First-principles data

monoclinic TiTa2NbS8 (P2/m) by HSE06+D3(BJ) => volume 17.9 Å³ per atom
orthorhombic WCrPt6 (Pmm2) by PET-OMat-S (machine-learned potential) => volume 15.2 Å³ per atom
beta-oxygen (O) by DFT (LDA) => volume 14.3 Å³ per atom
tetragonal K2CaCl4 (I4/mmm) by hybrid DFT (HSE06) => volume 32.7 Å³ per atom
tetragonal ordered CdS0.25Se0.5Te0.25 (I-4m2) by PET-MAD-S 1.6 (machine-learned potential) => volume 23.6 Å³ per atom
orthorhombic LaHfNO2 (I212121), at 2.5 GPa by DFT (PBEsol) => volume 13.4 Å³ per atom
tetragonal Mo3P2 (P4/mbm) by LAK => volume 14.4 Å³ per atom
monoclinic V3Co7 (C2/m), -0.5% biaxial strain in the (100) plane by MEAM (force field) => volume 11.2 Å³ per atom
triclinic C20H16Br2 (P-1), +0.8% biaxial strain in the (001) plane by r²SCAN+rVV10 => volume 10.3 Å³ per atom [experiment: unstrained C20H16Br2 (P-1): volume = 10.60 Å³/atom (133 K, diffraction)]
monoclinic copper zinc tin sulfide (Cu2ZnSnS4) (C2) by DFT (PBEsol) => volume 19.4 Å³ per atom [experiment: Cu2ZnSnS4 (I-4): volume = 20.02 Å³/atom (293 K, diffraction)]
Ga3AsTe3 (R3m) by DFT (r2SCAN) (remark: doubtful: it relaxed to a cell whose proportions differ from the given one's by over 8%) => volume 31.5 Å³ per atom
trigonal Eu2H3F (P-3m1) by DFT (r2SCAN) => volume 12.7 Å³ per atom